Simulation summary

Task: estimate the PET-OMAD-S (machine-learned potential) result for Ti5Te (space group No. 65) (pressurized to 16 GPa).
Answer: volume 15 Å³/atom

Task: estimate the r2SCAN+SOC result for Zr3Sc2Zn (space group No. 123).
Answer: volume 22 Å³/atom

Q: What does PET-OMAD-S (machine-learned potential) give for InGa2NAs2 (space group No. 8)?
A: The volume is 20 Å³/atom.

Q: What does MACE-MPA-0 (machine-learned potential) give for Ba4Cd2Bi3As (space group No. 8)?
A: The volume is 39 Å³/atom.

Q: What does SevenNet-0 (machine-learned potential) give for InAu2ZnAl (space group No. 156)?
A: The volume is 20 Å³/atom.

Task: estimate the PET-OMAD-S (machine-learned potential) result for MgTlSb (space group No. 129).
Answer: volume 28 Å³/atom

Q: What does PET-MAD-S 1.6 (machine-learned potential) give for MgHg2O3 (space group No. 164)?
A: The volume is 13 Å³/atom.

Q: What does r2SCAN give for CsKO2 (space group C2/c)?
A: The volume is 23 Å³/atom.

Q: What does r2SCAN give for TaTiGe2Si2 (space group No. 12)?
A: The volume is 15 Å³/atom.

Q: What does r2SCAN give for YPt (space group No. 194)?
A: The volume is 23 Å³/atom.

Task: estimate the r2SCAN result for Fr3HBrCl (space group No. 12).
Answer: volume 44 Å³/atom

Q: What does PBEsol give for SrAg2Te2 (space group No. 139)?
A: The volume is 27 Å³/atom.

Q: What does AM05 give for WGe5C6 (space group C222) (at 12 GPa)?
A: The volume is 12 Å³/atom.

Q: What does HSEsol give for InAl6Sb3As4 (space group No. 12)?
A: The volume is 21 Å³/atom.

Task: estimate the r2SCAN result for InAl4P3As2 (space group No. 160) (pressurized to 3 GPa).
Answer: volume 22 Å³/atom

Task: estimate the PET-OMat-S (machine-learned potential) result for wurtzite zinc monosulfide (space group No. 186).
Answer: volume 20 Å³/atom
In experiments on it, the volume is 19.81 Å³/atom (diffraction).